Mo2S8VW (Imm2, #44), -2.4% biaxial strain in the (010) plane by DFT (LDA) -> atomic volume 16.0 A^3/atom
laitakarite (Bi4Se3) (R-3m, #166) by GFN1-xTB (tight binding) -> atomic volume 27.4 A^3/atom [measured: volume = 30.08 Å³/atom (diffraction)]
ordered Zr0.5Ti0.5Ge (P2/m, #10) by DFT-PBEsol -> atomic volume 17.1 A^3/atom
HfZr4O10 (I4/mmm) by DFT-PBEsol -> atomic volume 10.8 A^3/atom
Co2Fe3Ni (P4/mmm, #123), -1.2% biaxial strain in the (001) plane by MEAM (force field) -> atomic volume 11.6 A^3/atom
HfN4NbTa2 (Cmmm, #65), at 1.5 GPa by PET-MAD-S 1.6 (machine-learned potential) -> atomic volume 10.8 A^3/atom
Li2BC2 (I4/mmm) by DFT-PBEsol -> atomic volume 9.6 A^3/atom
Mg4As2O9 (P-3) by DFT-PBE -> atomic volume 10.2 A^3/atom
Sn2Pt2S7Se (Cm) by SevenNet-l3i5+D3(BJ) (machine-learned potential) -> atomic volume 20.5 A^3/atom
hexagonal cadmium(II) telluride, -1.5% uniaxial strain along [0001] by DFT-PBE -> atomic volume 36.0 A^3/atom [measured: unstrained CdTe (F-43m): volume = 34.01 Å³/atom (diffraction)]
ordered InP0.5As0.5 (P3m1, #156), P3m1 order with 12% unlike pairs by GFN1-xTB (tight binding) -> atomic volume 27.2 A^3/atom
NaS2V (P-3m1, #164) by DFT-PBE -> atomic volume 18.3 A^3/atom [measured: NaS2V (R3m): volume = 16.98 Å³/atom (diffraction)]
Mg7V (I4/mmm, #139), +1.2% biaxial strain in the (110) plane by DFT-PBE -> atomic volume 21.7 A^3/atom
SSeSn (P-3m1, #164) by PBE+D3(BJ) -> atomic volume 24.0 A^3/atom
NbS2Se2W (P3m1, #156) by PBE+D3(BJ) -> atomic volume 19.1 A^3/atom
ordered Cd0.5Hg0.5S0.5Te0.5 (Pmm2, #25), +0.5% biaxial strain in the (001) plane by Stillinger-Weber (force field) -> atomic volume 29.2 A^3/atom
MnBi (manganese bismuthide) (P63/mmc, #194) by rVV10 -> atomic volume 23.7 A^3/atom [measured: volume = 24.50 Å³/atom (diffraction)]
MoN2Nb (P-6m2, #187), at 10 GPa by DFT-PBE -> atomic volume 10.2 A^3/atom
ordered Cd0.5Hg0.5S (P3m1, #156) by DFT-PBE -> atomic volume 26.5 A^3/atom
O5WZr (I4mm, #107) by DFT-PBEsol -> atomic volume 19.5 A^3/atom
ordered GdAl0.5Ga0.5O3 (Cm, #8) by MACE-MPA-0 (machine-learned potential) -> atomic volume 13.2 A^3/atom
AsBr4Li (C2/m, #12) by PET-OMAD-S+D3(BJ) (machine-learned potential) -> atomic volume 24.3 A^3/atom
ordered AlAs0.25Sb0.75 (Cm, #8) by PET-OMat-S (machine-learned potential) -> atomic volume 28.4 A^3/atom
ordered NaCl0.6I0.4 (C2/m, #12) by PET-OMAD-S (machine-learned potential) -> atomic volume 26.4 A^3/atom